First-principles data

## KZn4ScO6 (space group #166)
r²SCAN results
enthalpy of formation: -2.09 eV per atom

## BaLu2MnO5 (space group Pnma), (211) surface
r²SCAN+U results
surface energy: 1.23 J m⁻²

## Ba3LaAlSiO8 (space group #7)
r²SCAN results
bulk modulus: 74 GPa

## grossite (CaAl4O7)
r²SCAN results
density ρ: 2.90 g/cm3
energy above the convex hull of competing phases: 2 meV atom⁻¹
E_coh: 6.34 eV per atom
expt.: density 2.91 g/cm³ (293 K)

## Zn2TiGeN4 (space group I-4)
r²SCAN results
mean atomic volume: 11.7 Å³ per atom

## Bi2Se2S (space group #166)
r²SCAN results
elastic shear modulus: 15 GPa
modulus of elasticity in tension: 37 GPa

## InGaTeSe(11-20) surface (space group #160)
r²SCAN results
surface energy: 0.59 J m⁻²

## MgGaAsTe (space group Pca21), (120) surface
r²SCAN+rVV10 results
surface energy: 0.54 J m⁻²

## CdV2O4 (space group #88)
r²SCAN+U results
total magnetic moment per atom: 0.00 μB per atom

## CuBeCoO3 (space group R3m), temperature: 300
r²SCAN+U results
c-axis lattice thermal conductivity at 300 K from the Boltzmann transport equation with r2SCAN+U: 72.26 W/m-K

## KPaO3 (space group R-3c)
r²SCANh results
ε_∞: 3.89
frequency of the softest optical mode at the Brillouin-zone center: 25 cm-1
highest phonon frequency at Γ with the non-analytical term correction: 839 cm-1

## AcP (space group #225)
r²SCAN results
density ρ: 6.81 g/cm3
energy above the convex hull of competing phases: -247 meV atom⁻¹
E_coh: 5.21 eV per atom

## Sr3Sc2Si3O12 (space group #230)
r²SCAN results
density ρ: 4.23 g/cm3
energy above the convex hull of competing phases: 4 meV atom⁻¹
E_coh: 6.49 eV per atom

## Be2AlF7 (space group #148)
r²SCAN results
theoretical electronic band gap: 9.04 eV

## NaNbO3 (space group #7)
PBEsol results
mean atomic volume: 11.9 Å³ per atom
expt.: NaNbO3 (Pbcm): volume 11.88 Å³/atom (diffraction)

## ZrTi3C4 (space group #166)
r²SCAN results
enthalpy of formation: -0.93 eV per atom

## Cu2HgSiTe3S (space group #8)
HSE06 results
theoretical E_g^dir: 0.91 eV

## Cs2Ge2Te5 (space group #198)
r²SCAN+rVV10 results
total magnetic moment per atom: 0.00 μB per atom

## Sr2La2Ge2O9(20-1) surface (space group #14)
r²SCAN results
surface energy: 0.97 J m⁻²

## orthorhombic InS
r²SCAN+rVV10 results
theoretical Kane parameter E_p for the transition across the lowest direct bandgap: 4.12 eV

## Ba8PtTe5 (space group #166)
r²SCAN+rVV10 results
total magnetic moment per atom: 0.00 μB per atom

## TaVIr2Si2 (space group P-4m2)
Meep, on r²SCAN with the gap of HSE06 results
extinction ratio of the wire grid at 365 nm: 48.7 dB
WGP transmittance at 365 nm: 60 %

## Sc2CF (space group #123)
r²SCAN results
transport spin polarization (negative if minority spins dominate): 0.00 %
minimum directional plasma frequency: 4.20 eV
largest plasma energy ħω_p along any direction: 4.64 eV
ρ_0λ: 13.2 10⁻¹⁶ Ω m²
(ρλ)_min (best transport axis): 13.0 10⁻¹⁶ Ω m²
product of bulk resistivity and mean free path along the least favourable axis: 13.4 10⁻¹⁶ Ω m²

## Hf7Ge2N10 (space group P-3m1)
r²SCAN, from the optical spectrum results
plasma frequency of the Drude term: 5.34 eV